Computed values

cubic LiMgP (P-43m, #215) by DFT-HSE06 => theoretical band gap 2.28 eV [measured: LiMgP (F-43m): optical gap 2.43 eV (taken as a direct gap, at an unstated temperature)]
Ruddlesden–Popper Na₂Gd₂Ti₃O₁₀ by DFT-HSE06 => theoretical band gap 3.67 eV
orthorhombic Ag₃SbS₄ (Pmn2₁, #31) by DFT-HSE06 => theoretical band gap 1.18 eV
orthorhombic Sc₂MgHf (Pmm2, #25) by DFT-r2SCAN => theoretical band gap 0.00 eV
Au2O3 (Fdd2) by DD-r2SCANH with spin-orbit coupling => theoretical band gap 2.33 eV
KZnSb (P-6m2) by DFT-HSE06 => theoretical band gap 1.19 eV
monoclinic SrMg₂Ga₂N₄ (Cm, #8) by DFT-HSE06 => theoretical band gap 2.99 eV
tetragonal Ca₃Ga₂O₆ (I4/mmm, #139) by DFT-HSE06 => theoretical band gap 3.29 eV
orthorhombic ReCoB (Pnma, #62) by DFT-r2SCAN => theoretical band gap 0.00 eV
tetragonal Lu₂TeO₆ (P4₂/mnm, #136) by TASK => theoretical band gap 4.19 eV
monoclinic Hg₂SiF₅ (P2₁/m, #11) by r2SCAN+rVV10 => theoretical band gap 0.00 eV
orthorhombic PbS (Pnma, #62) by r2SCAN+rVV10 => theoretical band gap 1.43 eV [measured: PbS (Fm-3m): band gap 0.41 eV (direct)]